Compound  Space group  System  Method  Volume per atom [Å3/atom]  lab value
In2VAsO8  Amm2, No. 38  -  PET-OMAD-S (machine-learned potential)  13.5  -
Cs3AuO  Pm-3m  -  SevenNet-0 (machine-learned potential)  39.9  Cs3AuO (P63/mmc): volume 37.49 Å³/atom (diffraction)
ordered Ga0.5Al0.5As0.75Sb0.25  C2, No. 5  biaxially strained by -1% in the (001) plane  HSE  24.1  -
CsICl2 (caesium dichloroiodide)  P63/mmc, No. 194  -  r²SCANh+SOC  53.4  CsICl2 (R-3m): volume 35.27 Å³/atom (diffraction)